Simulation summary

L11 PtCo(11-20) surface in R-3m, 8.0 Å slab / DFT-PBEsol / mean nearest-neighbour (NN) spacing: 2.505 Å / film thickness t from the outermost nuclear positions: 6.629 Å / minimum atomic pair distance r_min: 2.415 Å
Ni8Nb3 in C2/m / DFT-PBE / mean nearest-neighbour (NN) distance of nickel for a coordination number of 12: 2.613 Å
In3PAs2(11-20) surface in P3m1, 6.5 Å slab / PBE+D3(BJ) (remark: doubtful: it includes the strain energy of another functional's geometry) / γ_surf: 0.75 J m-2
tetragonal HfO2(100) surface, 10.8 Å slab / DFT-PBE / γ_surf: 0.95 J m-2
HfTiO4 in Pmn21, (100) surface, 7.8 Å film / DFT-PBEsol / valence band maximum below the vacuum level: 7.40 eV
ordered In0.5Ga0.5S in R3m, zinc incorporated on the gallium sublattice, 1/7 substitution / PBE+D3(BJ) / substitutional energy: 0.69 eV
Al2Ti in Cmcm / DFT-r2SCAN / density of states within about 0.2 eV of the Fermi energy: 0.659 states/eV per atom
HfNiGe2 in Pmn21, (100) surface, 7.8 Å film / DFT-r2SCAN (remark: doubtful: it includes the strain energy of another functional's geometry) / γ_surf: 1.31 J m-2
CaC2 in Cmcm, (001) surface, 9.5 Å film / DFT (LDA) / work function: 2.47 eV
Pb5S4Se in I4/mmm / PET-OMAD-S (machine-learned potential) / K0: 53 GPa
Sc4AlN5 in I4/m / DFT-PBEsol / volume per atom: 10.7 Å³/atom
NiAs-type CuSn(10-10) surface in P63/mmc, 10.7 Å slab / DFT-r2SCAN / γ_surf: 0.86 J m-2
Sr2SbPSe6, two-dimensional (2D) nanosheet / MS2 / CBM depth below vacuum: 4.16 eV
ScY2AlO6 in P-6m2 / DFT-PBEsol / theoretical min. direct gap: 3.097 eV
YCuZn2 in Fm-3m / DFT-PBE / volume per atom: 17.4 Å³/atom
monoclinic Ag2CO3(001) surface, 9.8 Å slab / DFT-PBE (remark: doubtful: it includes the strain energy of another functional's geometry) / γ_surf: 0.31 J m-2
In3Ni2(0001) surface in P-3m1, 5.3 Å slab / WC / density of states within about 0.2 eV of the Fermi energy: 0.621 states/eV per atom
Al4Cu(010) surface in Immm, 7.7 Å slab / DFT-PBEsol / work function: 4.51 eV
thortveitite (Sc2Si2O7) in C2/m / rigid-ion Morse (force field) / volume per atom: 11.7 Å³/atom; vs experiment: volume 11.47 Å³/atom (diffraction)
Nb2Hf2CN3 in Pm / DFT-PBEsol / density of states within about 0.4 eV of the Fermi energy: 0.302 states/eV per atom
Ni2KSe2(100) surface in I4/mmm, 7.7 Å slab / DFT (LDA) (remark: doubtful: it includes the strain energy of another functional's geometry) / γ_surf: 0.53 J m-2
MoO3-II in P21/m, two-dimensional (2D) nanosheet, 1L / rev-vdW-DF2 / valence band maximum below the vacuum level: 8.68 eV; vs experiment: MoO3 (Pnma): ionisation energy 9.5 eV
Ca3MgCdO5 in Imm2 / DFT-PBE (remark: doubtful: it includes the strain energy of another functional's geometry) / E_f: -2.46 eV per atom
A7 Sb(11-20) surface, 6.6 Å slab / DFT-PBE / theoretical bandgap: 0.29 eV; vs experiment: bulk Sb (amorphous): band gap 0.1 eV
TiIrO4 in Pmmm / DFT-PBE / density of states within about 0.4 eV of the Fermi energy: 0.265 states/eV per atom
CoFeB2(010) surface in Pmc21, 3.9 Å slab / DFT-PBEsol / work function: 4.74 eV
ScSbSeTe2 in R3m / PET-OMat-S+D3(BJ) (machine-learned potential) / K0: 36 GPa
Al4Ga2P3Sb3 in Pm / r2SCAN+D3(BJ) / GH: 40.96 GPa / Young's modulus E in the Hill approximation: 102.9 GPa / max. Γ phonon freq. (computed cell): 427.1 cm⁻¹ / Poisson's ratio νH in the Hill approximation: 0.256 / calculated Vickers hardness (empirical relation): 6.186 GPa / longitudinal sound velocity vl (polycrystalline): 5.571 km s⁻¹
Fe2KAs2 in I4/mmm / DFT-PBEsol / net magnetization: 0.32 Bohr magnetons per atom
Pr2O3(0001) surface in P-3m1, 5.9 Å slab / DFT-PBEsol / work function: 3.18 eV; vs experiment: Pr2O3 (phase not stated): work function 2.8 eV (apparent (Richardson) work function, thermionic emission)
Mg2PCl(11-20) surface in P3m1, 11.9 Å slab / TPSS (remark: doubtful: it includes the strain energy of another functional's geometry) / γ_surf: 0.61 J m-2
phenacite-type Ge3N4(0001) surface, 4.7 Å slab / DFT (LDA) (remark: doubtful: it includes the strain energy of another functional's geometry) / γ_surf: 2.47 J m-2